* beta-Si3N4 in P63/m, neutral O interstitial, 28-atom cell: HSE06@PBE calculated largest gap near E$_F$ 5.340 eV, calculated energy gap between occupied and unoccupied states 5.340 eV; vs expt.: undoped Si3N4 (amorphous): band gap 5.0 eV (approximate value)
* LiMnPO4 in I-4: PBEsol calculated largest gap near E$_F$ 2.442 eV, calculated energy gap between occupied and unoccupied states 2.442 eV
* MgZnO2 in P3m1, neutral O vacancy (site 6 of 6), 36-atom cell: HSE06@PBE calculated largest gap near E$_F$ 2.907 eV, calculated energy gap between occupied and unoccupied states 2.907 eV; vs expt.: MgZnO2 (alloy, P63mc): band gap 4.5 eV (film)
* Bi$_2$GeO$_5$ in #36, Sb on the Ge site, 1 out of 4: HSE06 (remark: doubtful) calculated largest gap near E$_F$ 1.319 eV; vs expt.: Bi2GeO5 (orthorhombic, Cmc21): optical gap 3.35 eV (powder, nanostructure, from absorption edge near 370 nm, nanosheet microflowers, UV-vis diffuse reflectance)
* HfS2, sheet: LAK calculated largest gap near E$_F$ 1.918 eV, calculated energy gap between occupied and unoccupied states 1.918 eV
* TiSi$_3$O$_8$ in #12, neutral H interstitial defect, 36 atoms/cell: PBE calculated largest gap near E$_F$ 2.000 eV, calculated energy gap between occupied and unoccupied states 0.000 eV
* α-MgSO$_4$, Cu on the Mg site, dopant: Cu, 25%: PBE+D3 calculated largest gap near E$_F$ 2.625 eV, calculated energy gap between occupied and unoccupied states 1.597 eV
* Cd$_6$TeS$_3$Se$_2$ in #8, neutral vacant Se site (site 1 of 2), 36 atoms/cell: HSE03 calculated largest gap near E$_F$ 1.668 eV, calculated energy gap between occupied and unoccupied states 1.668 eV
* Zn$_2$SeS in #156, neutral S-on-Se antisite (site 1 of 2), 32 atoms/cell: r2SCAN calculated largest gap near E$_F$ 2.085 eV, calculated energy gap between occupied and unoccupied states 2.085 eV
* Ga5AlP3As3 in Pm: HSE06@PBE calculated largest gap near E$_F$ 1.877 eV, calculated energy gap between occupied and unoccupied states 1.877 eV
* Mo$_2$SSe$_3$ in #156, neutral Li interstitial defect, 24 atoms/cell: PBEsol calculated largest gap near E$_F$ 0.661 eV, calculated energy gap between occupied and unoccupied states 0.000 eV
* AlPS$_4$ in #112: r2SCANh calculated largest gap near E$_F$ 3.468 eV, calculated energy gap between occupied and unoccupied states 3.468 eV
* CsSbP$_2$O$_8$ in #147: PBEsol calculated largest gap near E$_F$ 3.174 eV, calculated energy gap between occupied and unoccupied states 3.174 eV
* Mg4CdO5 in I4/m: r2SCAN+D3(BJ) calculated largest gap near E$_F$ 3.188 eV, calculated energy gap between occupied and unoccupied states 3.188 eV
* Mg$_2$GaAl$_3$O$_8$ in #1, Ge on the Al site (site 3 of 3), 1 out of 6: HSE06 calculated largest gap near E$_F$ 2.323 eV, calculated energy gap between occupied and unoccupied states 0.000 eV
* GeSb$_2$Te$_4$ in #160, Sn on the Sb site (site 2 of 2), 1 out of 8: WC calculated largest gap near E$_F$ 0.248 eV, calculated energy gap between occupied and unoccupied states 0.000 eV
* KNaSe in #216, Sr on the K site, dopant: Sr, 25%: HSE06 calculated largest gap near E$_F$ 2.274 eV, calculated energy gap between occupied and unoccupied states 0.000 eV
* NaLaBiI in P4/mmm, neutral Bi vacancy, 32-atom cell: PBE calculated largest gap near E$_F$ 0.373 eV, calculated energy gap between occupied and unoccupied states 0.000 eV
* Sn$_2$S$_3$Se in #166: HSE06 calculated largest gap near E$_F$ 1.464 eV, calculated energy gap between occupied and unoccupied states 1.464 eV
* GaAlAs$_2$ in #156, Sn on the Al site (site 2 of 2), 1 out of 8: PBE (remark: doubtful) calculated largest gap near E$_F$ 0.485 eV
* MgCaO$_2$ in #166: r2SCAN calculated largest gap near E$_F$ 5.084 eV, calculated energy gap between occupied and unoccupied states 5.084 eV
* spinel CdCr$_2$S$_4$, neutral Cr-on-Cd antisite, 28 atoms/cell: r2SCAN calculated largest gap near E$_F$ 0.471 eV, calculated energy gap between occupied and unoccupied states 0.197 eV; vs expt.: undoped CdCr2S4 (spinel, Fd-3m): optical gap 1.6 eV (298 K)
* ScAl2N3 in P63mc, C substituting for N (next to 3 Al and 1 Sc), 4.17% C: PBEsol calculated largest gap near E$_F$ 2.038 eV, calculated energy gap between occupied and unoccupied states 0.346 eV
* 21R-SiC, Ga on the Si site (site 1 of 7), dopant: Ga, 14.3%: WC calculated largest gap near E$_F$ 0.322 eV, calculated energy gap between occupied and unoccupied states 0.000 eV; vs expt.: undoped SiC (21R, R3m): band gap 2.86 eV (4.2 K, indirect, exciton gap (exciton binding energy not added))